Formula & Symmetry & experiment & Theory & Result \\
\hline
YAg$_5$ & C2/m, No. 12 & - & r²SCAN & states at the Fermi level 0.42 per eV per atom \\
Ni2ZnAl & Fm-3m & - & r²SCAN & states at the Fermi level per eV per atom of its element (Ni 3d) 0.62; states at the Fermi level per eV per atom of its element (Zn 3d) 0.013; states at the Fermi level per eV per atom of its element (Al 3p) 0.39 \\
EuNi$_2$P$_2$ & I4/mmm, No. 139 & band gap = 0 eV (a metal, no gap) & HSE06 & computed band gap 0.00 eV \\
RbNp$_2$Cl$_8$ & P-1, No. 2 & - & r2SCAN+rVV10 & formation energy -2.37 eV/atom \\
SrZn2O3 & Immm & - & r²SCAN & mean Bader basin volume (Sr) 15.9 Å³; mean Bader basin volume (Zn) 9.6 Å³; mean Bader basin volume (O) 12.9 Å³ \\
Sn$_2$Mo$_{15}$S$_{19}$ & P6$_3$/m, No. 176 & - & r²SCAN & net spin moment (with spin-orbit coupling) 1.57 μB per formula unit \\
Co2Se3 & R-3c & - & r²SCAN & computed band gap 0.00 eV \\
TiNiRh4Zn2 & P4/mmm & - & r²SCAN & field gradient Vzz (Ti) -0.31 ×10²¹ V/m²; field gradient's asymmetry (Ti) 0.00; quadrupole coupling size (Ti) 1.85 MHz; highest NQR line (Ti) 0.395 MHz; field gradient Vzz (Ni) 1.24 ×10²¹ V/m²; field gradient's asymmetry (Ni) 0.00 \\
Ag$_2$MgCl$_6$ & P2$_1$/c, No. 14 & - & r2SCAN+rVV10 & electron density of states mass 6.2 m_e; effective density of conduction states at 300 K 3.8e+20 per cm³; distance to the next conduction band of its spin 0.00 eV; hole mass 4.3 m_e; hole density of states mass 7.4 m_e; effective density of valence states at 300 K 5e+20 per cm³ \\
Hf$_4$GaC$_2$P & P-6m2, No. 187 & - & r²SCAN & permittivity at 633 nm (ε1) 2.1; permittivity at 633 nm (ε2) 14 \\
Nb$_2$PdTe$_5$ & C2/m, No. 12 & - & r2SCAN+rVV10 & states at Fermi level with spin-orbit coupling 0.35 per eV per atom \\
C$_{12}$H$_{17}$ClN$_3$O$_6$ & Fdd2, No. 43 & - & r2SCAN+rVV10 & mean electron effective mass 8.30 m_e \\
Mg$_3$TaPt$_4$ & P4/mmm, No. 123 & - & r²SCAN & computed band gap 0.00 eV \\
Mn$_3$Cr(PO$_4$)$_4$ & Pm, No. 6 & - & r2SCAN+U & site moments (Cr) -2.39 μB \\
Ca3YRhO6 & R-3c & - & r²SCAN & mean Bader basin volume (Ca) 11.7 Å³; mean Bader basin volume (Y) 12.6 Å³; mean Bader basin volume (Rh) 11.1 Å³; mean Bader basin volume (O) 13.5 Å³ \\
C13H17N3O & Cc & - & r2SCAN+rVV10 & energy above hull 228 meV/atom; cohesive energy 4.68 eV/atom; density 1.34 g/cm³ \\